Computed values

At the vdW-DF2 level, Ba3Tb2P4S16 (space group No. 60) shows an enthalpy of formation of -1.27 eV per atom.
At the vdW-DF-cx level, L12 PdAu3 (space group Pm-3m) shows an enthalpy of formation of -0.07 eV per atom. Experiment gives PdAu3 (alloy, Fm-3m) a formation enthalpy of -32 kJ/mol (298 K, direct reaction calorimetry).
According to BEEF-vdW, antifluorite lithium telluride has an enthalpy of formation of -1.05 eV per atom. In the lab, Li2Te (Fm-3m) shows a formation enthalpy of -85 kcal/mol (298 K).
According to B3LYP, beta-thorium disilicide has an enthalpy of formation of -0.42 eV per atom. When it is measured, the formation enthalpy is -174.1 kJ/mol (hexagonal, 298 K).
According to PBE0, Sr5Nb4O15 (space group P-3c1) has an enthalpy of formation of -3.06 eV per atom.
According to RPBE, manganese metasilicate clinopyroxene has an enthalpy of formation of -2.13 eV per atom. Experiment gives MnSiO3 (P-1) a formation enthalpy of -301.3 kcal/mol, or -2.613 eV/atom (298 K).
At the DFT (r2SCAN) level, rock salt potassium iodide shows an enthalpy of formation of -1.71 eV per atom. Experimentally, KI (Fm-3m) has a formation enthalpy of -327.7 kJ/mol (298 K, thermochemical tables).
At the revPBE+D3 level, chalcopyrite-type zinc tin phosphide shows an enthalpy of formation of -0.12 eV per atom. In experiments on it, the formation enthalpy is -0.224 eV/atom.